Experimentally, YbP (Fm-3m) has an ordered moment of 0.79 μB (for Yb). Calculations on YbP in Fm-3m with HSE06+D3 yield an Yb spin moment of 0.99 μB.
With r2SCAN0, we obtain for zircon-type ytterbium orthovanadate an Yb spin moment of 1.00 μB.
Measurements on YbAgGe (P-62m) find an ordered moment of 1.62 μB (for Yb, neutron diffraction). With PBE+D3, we obtain for YbAgGe in P-62m an Yb spin moment of 0.00 μB.
Calculations on BaYb2CuO5 in Pnma with r2SCAN+rVV10 yield an Yb spin moment of 0.93 μB and a Cu spin moment of 0.60 μB.
With rev-vdW-DF2, we obtain for zircon-type ytterbium phosphate an Yb spin moment of 0.81 μB.